Within GGA-PBEsol, UIrSi3 (I4mm) is found to have a net moment of 0.4 μB/atom. In the lab, it shows a saturation moment per atom of 0.132 μB (single crystal, in a saturating field, along c, 2 K, magnetisation). Zn substituting for Al in Sc2GaAlN4 (P2/m) (1 in 4) was studied in HSE, where its computed widest gap near the Fermi level equals 2.412 eV and its computed gap between filled and empty levels equals 0.000 eV. Within SCAN, S substituting for Si in Mg2Si (Fm-3m) (1 in 16) (remark: doubtful: it includes the strain energy of another functional's geometry) is found to have a substitution energy of -1.0 eV. Within r²SCAN, a (110) thin film of Cr-Al compound CrAl (slab thickness of about 11 Å) (remark: doubtful) is found to have a work function of 4.3 eV. Within GGA-PBEsol, substitutional Sn on the Ge site ($\mathrm{Sn_{Ge}}$) (next to 2 Ge and 2 Si) in SiGe (P$\bar{4}$m2, no. 115) (on 1 of 32 sublattice sites) is found to have a substitution energy of 0.4 eV. Substitutional As on the Sb site ($\mathrm{As_{Sb}}$) (site 1 of 2) in scandium tin antimonide (Sc$_8$SnSb$_5$) (I$\bar{4}$, no. 82) (on 1 of 10 sublattice sites) was studied in r²SCAN, where its density of states within about 0.4 eV of the Fermi level equals 0.910 states/eV per atom. Substitutional Pb on the Zn site ($\mathrm{Pb_{Zn}}$) (6-fold site) in zinc molybdenum oxide (Zn$_2$Mo$_3$O$_8$) (P6$_3$mc, no. 186) (on 1 of 4 sublattice sites) was studied in GGA-PBEsol (remark: doubtful: this method may have relaxed the cell to another structure than the given one), where its substitution energy equals 0.5 eV. barium strontium oxide (Ba$_2$SrO$_3$) (Immm, no. 71) was studied in r²SCAN, where its lattice constant a equals 3.813 Å, its lattice constant b equals 5.417 Å and its lattice constant c equals 11.56 Å. PbGe$_2$F$_6$ (C2/m, no. 12) was studied in HSE, where its computed smallest direct gap equals 4.629 eV and its hole mass (harmonic mean over directions) equals 1.327 m_e. Within GGA-PBEsol, a neutral O interstitial in LaZrNO2 (Pnma) (40-atom cell, from the pure elements) is found to have a defect formation energy of -1.3 eV. The (101) facet of Ga-Sn compound Ga$_6$Sn (P4/nbm, no. 125) (slab thickness = 11.8 Å) was studied in HSE, where its computed band gap equals 0.0 eV. Within r²SCAN+D3(BJ)-ATM, the (11$\bar{2}$0) facet of Ti-Ta-Ru-Cu compound Ti$_2$Ta$_2$Ru$_3$Cu (R3m, no. 160) (slab thickness = 6.6 Å) (remark: doubtful: it includes the strain energy of another functional's geometry) is found to have a surface energy of 2.5 J/m2. Within r²SCAN, copper mercury indium sulfide (Cu$_2$HgIn$_2$S$_5$) (P1, no. 1) is found to have a lattice constant a of 3.965 Å, a lattice constant b of 5.596 Å and a lattice constant c of 10.54 Å. Within HISS, the (10$\bar{1}$0) facet of Y-Ir-Ga compound Y$_2$Ir$_3$Ga (P6$_3$/mmc, no. 194) (slab thickness = 4.7 Å) (remark: doubtful: the k-mesh, or the interpolation on it, may be too coarse) is found to have a work function of 3.4 eV. Ti2Ni-type Hf$_2$Pt was studied in GGA-PBEsol, where its energy of formation equals -0.8 eV/atom. ZnBi2F12 (P-1) was studied in HSE06+D3(BJ), where its computed smallest direct gap equals 4.356 eV. A neutral K vacancy ($\mathrm{V_{K}}$) (3-fold site) in KSbO3-type KBiO$_3$ (60-atom supercell) was studied in HSE, where its computed widest gap near the Fermi level equals 1.877 eV, its computed gap between filled and empty levels equals 0.000 eV, its net spin moment of the cell equals 1 μB and its largest spin moment on one atom equals 0.075 μB. Measurements on undoped KBiO3 (phase not stated) find a band gap of 2.04 eV. aluminum arsenide (AlAs) (P4$_2$/mnm, no. 136) was studied in r²SCAN, where its lattice constant a equals 6.892 Å and its lattice constant c equals 4.032 Å. Substitutional Zn on the Al site ($\mathrm{Zn_{Al}}$) (8-fold site) in Nb-Co-Al compound NbCo$_2$Al$_3$ (P4/mmm, no. 123) (on 1 of 12 sublattice sites) was studied in GGA-PBEsol, where its substitution energy equals 1.0 eV. gold bismuth arsenide (AuBi$_2$As) (R3m, no. 160) was studied in LDA (remark: doubtful: it includes the strain energy of another functional's geometry), where its energy of formation equals 0.1 eV/atom. The (100) facet of Cu-Zn-Al compound Cu$_2$ZnAl$_2$ (Pmmn, no. 59) (slab thickness = 6.1 Å) was studied in HISS (remark: doubtful: it includes the strain energy of another functional's geometry), where its surface energy equals 1.3 J/m2. Within HSE, substitutional Pd on the Rh site ($\mathrm{Pd_{Rh}}$) in Ir-Rh compound Ir$_2$Rh (Immm, no. 71) (on 1 of 9 sublattice sites) is found to have a density of states within about 0.4 eV of the Fermi level of 0.765 states/eV per atom. the Ta-W-Al compound TaW$_6$Al (P4/mmm, no. 123) was studied in HSE, where its density of states within about 0.4 eV of the Fermi level equals 0.552 states/eV per atom. Within HSE, Ta2TiNi3Al18 (C2) is found to have a density of states within about 0.4 eV of the Fermi level of 0.262 states/eV per atom and an energy of mixing from TiNiAl6 and TaNiAl6 in the C2 structure of 0.827 meV/atom.